1. CaAu2Si (space group R-3m): GGA-PBEsol lowest q = 0 optical phonon frequency ν_opt (minus sign if imaginary) 85.67 cm^-1
2. Pt6Zn2N (space group P4/mmm), using the Ni6Zn2N cell parameters: GGA-PBEsol D(E) averaged from about 0.2 eV below to about 0.2 eV above EF 0.324 states/eV per atom
3. Ca2AuCu (space group P4/mmm): optPBE-vdW (remark: without LO-TO splitting) highest optical phonon frequency at Γ 195 cm^-1
4. TaMoS3Te (space group P3m1): LDA (remark: doubtful: it includes the strain energy of another functional's geometry) formation energy -0.9 eV/atom
5. kesterite Cu2ZnSiS4 (space group I-4): GGA-PBEsol atomic volume 18 Å³/atom [lab value: Cu2ZnSiS4 (Pmn21): volume 18.26 Å³/atom (296 K, diffraction)]
6. Cd2AgAlTe4 (space group I-42m): r²SCAN Debye temperature from elastic constants 176.1 K
7. ordered NdP0.5Sb0.5 (space group P4/mmm), using the La2PSb cell parameters: HSE total magnetic moment per atom 1.5 μB per atom
8. RuPt (space group Pm-3m): r²SCAN D(E) averaged from about 0.2 eV below to about 0.2 eV above EF 1.351 states/eV per atom, average vF 4.227 10⁵ m/s
9. LaScZn2 (space group P4/mmm): PET-OMat-S (machine-learned potential) lowest q = 0 optical phonon frequency ν_opt (minus sign if imaginary) 85.32 cm^-1
10. ordered Zn0.2Cd0.8Se (space group I-4): HSE (remark: without LO-TO splitting) highest optical phonon frequency at Γ 198 cm^-1
11. ordered Ba0.5Ca0.5CuAs0.5P0.5 (space group C2/m): r²SCAN (remark: without LO-TO splitting) highest optical phonon frequency at Γ 295 cm^-1
12. AgHg2InS4 (space group I-42m): r2SCAN+SOC (remark: doubtful: the gap is so narrow that the bands may be inverted) directional harmonic mean hole mass ⟨1/mh*⟩⁻¹ 0.126 mₑ
13. ZnFeP2O7 (space group P1): r2SCANh maximum atom-resolved spin moment 3.696 μB
14. Ga3AlBN5 (space group R3m): GGA-PBEsol computed smallest direct gap 2.410 eV
15. CdZn7Se2Te6 (space group Pmm2), +0.8% biaxial strain in the (010) plane: GGA-PBEsol lowest q = 0 optical phonon frequency ν_opt (minus sign if imaginary) 31.15 cm^-1
16. Ge3As4 (space group Fd-3m): HISS computed bandgap 0.0 eV